Mo(CO)(N₂)(g) dissociating to Mo(N₂)(g) and CO(g) by ωB97M-V//ωB97X-D3(BJ) (remark: not checked against measurements; a ground state's spin is unsure; a ligand is only loosely held, with no true bond) → D_0 0.96 eV
3C-SiC (F-43m) with Ga on 1.56% of the C sites (7.6×10²⁰ cm⁻³), periodic array of neutral dopants, at the undoped r2SCAN lattice, no spin-orbit coupling by LAK on r²SCAN geometries (remark: not checked against measurements) → calculated EC − EV of the undoped host 2.134 eV
product complex of the gas-phase abstraction MoH2Cp2 + Cl → MoHCp2 + HCl, multiplicity: doublet by PW6B95-D3(BJ)//ωB97X-D3(BJ) (remark: not checked against measurements) → enthalpy relative to the separated reactants at 298 K -181.7 kJ mol⁻¹
gas-phase dissociative ionization e⁻ + c-C4H2F4 → C4HF4 (SMILES FC1(F)[C]=CC1(F)F) + H⁺ + 2 e⁻, parent molecule: 3,3,4,4-tetrafluorocyclobutene by ωB97M-V//ωB97X-D3(BJ) → thermochemical onset at 0 K 18.46 eV
amorphous Si₃N₄ with surface densities of 4.3 NH₂ and 4.3 NH per nm², reaction N-H* + Hf(NMe2)4 → N-Hf(NMe2)3* + HNMe2 (Hf(NMe2)4 = tetrakis(dimethylamido)hafnium) at a full inhibitor layer of acetic acid (bound by AcOH + NH2* → C2H3O2* + NH3; 4.3 per nm²), 1.16 nm² periodic slab, gas held at 10 Pa by transition-state theory on HSE06-D3(BJ)//r²SCAN+rVV10 (remark: not checked against measurements; its edge-sharing tetrahedra may be unusually reactive; one patch of a glass that a learned potential made; the slab has a lower form; with estimated vibrations) → activation energy for reaction out of the adsorbed state from the Arrhenius equation at 250 °C 1.47 eV, log10 of the rate constant from the adsorbed state in s⁻¹ at 250 °C -5.0, log10 of the rate constant of the reverse reaction in s⁻¹ at 250 °C 9.5, log10 of the reactive sticking coefficient at 250 °C -17.3
clean W(110), full inhibitor layer of trimethoxy(phenyl)silane (bound by SiPh(OMe)3 → SiC9H13O3* + ½ H2), 1.48 nm² surface unit cell, packing density 1.3 molecules/nm² by RPBE//r²SCAN+rVV10 (remark: r2SCAN+rVV10 missed its lab check on layers' densities and losses; a molecule has in effect broken) → average energy change of the reaction per molecule 0.11 eV, reaction energy of re-inserting the least stable molecule into the layer 0.85 eV
L12 scandium trialuminide by rev-vdW-DF2 → E_form -0.48 eV atom⁻¹; vs experiment: formation enthalpy = -174 kJ/mol (L12 ordered cubic, 300 K)
SiH₃* → SiH₂* + H* on Ir(111) by harmonic transition-state theory on optB88-vdW//rev-vdW-DF2 (remark: the same calculation in rev-vdW-DF2 missed its lab check on barriers; no saddle was found on the path) → 200 °C forward rate constant, log10(k/s⁻¹) 13.0, 300 °C forward rate constant, log10(k/s⁻¹) 13.1, 400 °C forward rate constant, log10(k/s⁻¹) 13.1, lg(k_rev/s⁻¹) at 300 °C, site-normalised, unit coverages 5.3
MoO₂Cl₂ adsorbed on Cl-terminated Ge(100)-(2×1) with one Cl per dimer atom, not dissociated, surface concentration 0.78E14 cm-2 by r²SCAN+rVV10 → Q_Bader(adsorbate), net -0.04 e, vacuum level shift ΔE_vac due to adsorption -0.19 eV
Ti2N [P42/mnm], F trapped at a vacancy of N, F next to 6 Ti by r²SCAN → Bader charge on F -0.91 e, volume of the F atom's Bader basin 8.8 Å^3
single titanium atom on the (100) face of molybdenum by RPBE (remark: the same calculation in r2SCAN+rVV10 missed its lab check on barriers) → adatom migration barrier for hopping in the most favorable direction 0.800 eV
Cu in place of one Ni atom in the top plane of the ferromagnetic Ni(100) surface by RPBE on rescaled rev-vdW-DF2 geometries (remark: the same calculation in rev-vdW-DF2 missed its lab check on pure metals) → E_sub (Cu from Cu(s), Ni to FM Ni(s)) -0.17 eV, energy change on moving the impurity to this site from an equivalent site 5.2 Å below the surface -0.32 eV